Simulation summary

BiCsSn (P6_3mc, hexagonal) was studied in r2SCAN+rVV10, where its V/N equals 42.7 Å³/atom.
Within r2SCAN+rVV10, BaTa4S8 (P-1) is found to have a V/N of 20.7 Å³/atom.
Au3Pd4Sb (I4/mmm, tetragonal) was studied in DFT (r2SCAN), where its V/N equals 16.6 Å³/atom.
Within DFT (r2SCAN), AuGa3Ge2Sr3 (P-62m, hexagonal) is found to have a V/N of 23.5 Å³/atom.
Within DFT (r2SCAN), Sc8Fe2Pd (C2/m) is found to have a V/N of 20.9 Å³/atom.
Within DFT (r2SCAN), CuGe2LaPt (P4/nmm, tetragonal) is found to have a V/N of 18.9 Å³/atom.
Within DFT (r2SCAN), B5CuNi12 (Immm, orthorhombic) is found to have a V/N of 9.1 Å³/atom.
Ti2Pt3Ga (P2/m) was studied in DFT (r2SCAN), where its V/N equals 15.2 Å³/atom.
FrP (P212121) was studied in r2SCAN+rVV10, where its V/N equals 36.3 Å³/atom.
Sn4Sb2TeSe (Fmm2) was studied in r2SCAN+rVV10, where its V/N equals 28.9 Å³/atom.
In the lab, O8P2Rb2V (P212121) shows a volume of 16.04 Å³/atom (diffraction). O8P2Rb2V (Pnma, orthorhombic) was studied in r2SCAN+U, where its V/N equals 16.5 Å³/atom.
KBaEuWO6 (F-43m) was studied in DFT (r2SCAN), where its V/N equals 14.9 Å³/atom.
Within DFT (r2SCAN), Ga2SiSr2 (C2/m, monoclinic) is found to have a V/N of 26.6 Å³/atom.
Nb12RhSn3 (Pmmm) was studied in DFT (r2SCAN), where its V/N equals 18.2 Å³/atom.
Within DFT (r2SCAN), Mn2MoSe4 (P1, triclinic) is found to have a V/N of 22.1 Å³/atom.
Within DFT (r2SCAN), C2NU4 (R-3m, rhombohedral) is found to have a V/N of 15.7 Å³/atom.